Calculated properties

crystal; space group; system; theory; remark; result; experimental value
Mg4ZnSeTe4; I-4m2; -; PBEsol; doubtful; lattice constant c 31.37 Å; -
tetragonal spinel ZnV2O4; -; biaxial ε_∥ = +3%, (100) plane; PBEsol; -; "lattice constant c 8.646 Å; density 5.182 g/cm³; mean distance to the nearest neighbour 1.978 Å; shortest distance from V to its first shell of neighbours 2.002 Å; longest distance from V to its first shell of neighbours 2.051 Å; strain normal to the (100) plane -2.683 %"; "unstrained ZnV2O4 (I41/amd): a = 5.953, c = 8.374 Å (1.8 K, neutron powder diffraction); unstrained ZnV2O4 (spinel, Fd-3m): density 5.17 g/cm³ (X-ray density)"
MgScAlTe4; I-4; uniaxial strain ε = -1% along [110]; HSE06; -; "lattice constant c 12.68 Å; density 4.159 g/cm³; mean distance to the nearest neighbour 2.678 Å; shortest distance from Sc to its first shell of neighbours 2.798 Å; longest distance from Sc to its first shell of neighbours 2.801 Å; mean transverse strain 0.275 %"; -
Hf4Nb4Mo; I4/mmm; uniaxial strain ε = -2.4% along [100]; r²SCAN; -; "lattice constant c 3.367 Å; density 11.34 g/cm³; mean distance to the nearest neighbour 2.806 Å; shortest distance from Mo to its first shell of neighbours 2.816 Å; longest distance from Mo to its first shell of neighbours 2.816 Å; mean transverse strain 0.802 %"; -